α-SnO (space group #129)
functional: PBE+D3(BJ)
mean atomic volume: 17.5 A^3/atom
measured: volume = 18.13 Å³/atom (296 K, diffraction)

orthorhombic HYO2 (space group #62)
functional: PET-OMAD-S+D3(BJ) (machine-learned potential)
mean atomic volume: 11.5 A^3/atom

Zr3Sn3N8 (space group R-3m)
functional: GGA-PBE
theoretical density: 6.448 g/cm³
average nearest-neighbor distance: 2.122 Å
lattice parameter a: 6.447 Å
unit-cell edge length c: 15.92 Å
avg. NN distance at the Sn site (6 neighbors): 2.220 Å

tetragonal SnGeS4 (space group #82), uniaxial strain ε = +1.6% along [100]
functional: GGA-PBE
average electron effective mass: 0.38 m_0

rhombohedral AlVO3 (space group #148)
functional: GGA-PBEsol
heat of formation: -2.67 eV atom⁻¹

tetragonal Pt6SbAs (space group #107)
functional: GGA-PBE
remark: doubtful
density of states N(E) averaged over approximately E_F ± 0.2 eV: 0.372 states/eV per atom

trigonal W3Ti2HfN6 (space group #156)
functional: r²SCAN
density of states N(E) averaged over approximately E_F ± 0.4 eV: 0.360 states/eV per atom

orthorhombic GaAlIn2O6 (space group #44)
functional: PBE0@PBE
computed electronic band gap: 4.47 eV

rhombohedral Pt3Co3FeMn (space group #166)
functional: r²SCAN
net magnetic moment μ: 1.63 Bohr magnetons per atom

tetragonal PbSnRb2I6 (space group #123)
functional: PET-MAD-S 1.6 (machine-learned potential)
polycrystalline shear modulus in the Voigt-Reuss-Hill approximation: 6.96 GPa
Hill Young's modulus E_H: 18.27 GPa
elastic tensor component C11: 25.34 GPa
elastic tensor component C12: 18.30 GPa
elastic tensor component C13: 5.32 GPa
elastic tensor component C33: 38.47 GPa

tetragonal Fe3Mn (space group #123), (110)-plane biaxial strain: -1%
functional: rSCAN
net magnetic moment μ: 2.66 Bohr magnetons per atom

monoclinic Hg2Cd3S2Te3 (space group #8), (001)-plane biaxial strain: +1.5%
functional: PBE+D3(BJ)
computed electronic band gap: 0.00 eV

Al2InN3 (space group P-3m1), -1% biaxial strain in the (0001) plane
functional: HSE06@PBE
computed E_g^dir: 3.952 eV

monoclinic TaV2TiO8 (space group #6), fixed TiNb2TaO8 cell
functional: revTPSS
computed electronic band gap: 0.00 eV

Ca2TlTaO6 (space group P4/mmm)
functional: SevenNet-0 (machine-learned potential)
remark: without LO-TO splitting
top zone-centre optical mode: 803 1/cm

trigonal GeSi4C5 (space group #156)
functional: GGA-PBE
mean atomic volume: 10.8 A^3/atom

orthorhombic TiMoCSn (space group #25), under an applied pressure of 1.5 GPa
functional: GGA-PBEsol
distance from Mo to its farthest first-shell neighbor: 1.963 Å
relative change in volume ΔV/V_0: -1.593 %

monoclinic PtSr2SeO6 (space group #12)
functional: r²SCAN
computed E_g^dir: 2.598 eV

Ga4AlAs2Sb3 (space group R3m)
functional: r²SCAN
remark: doubtful: it includes the strain energy of another functional's geometry
heat of formation: -0.29 eV atom⁻¹

GaSb-I, uniaxial strain ε = +1.5% along [111]
functional: GGA-PBEsol
mean atomic volume: 28.8 A^3/atom

cubic YF3 (space group #225)
functional: WC
computed E_g^dir: 6.146 eV

orthorhombic Ni2GeSi (space group #26), uniaxial strain ε = -1.5% along [010]
functional: GGA-PBEsol
lattice parameter a: 3.423 Å
b-axis length: 5.556 Å
unit-cell edge length c: 5.220 Å
theoretical density: 7.296 g/cm³
average nearest-neighbor distance: 2.291 Å
distance from silicon to the closest atom in its first coordination shell: 2.267 Å

tetragonal In2Pt8Te (space group #123), (001)-plane biaxial strain: -4.5%
functional: MACE-MPA-0 (machine-learned potential)
mean atomic volume: 17.0 A^3/atom

Si2HfMo2N5 (space group R3m)
functional: GGA-PBEsol
density of states N(E) averaged over approximately E_F ± 0.2 eV: 0.340 states/eV per atom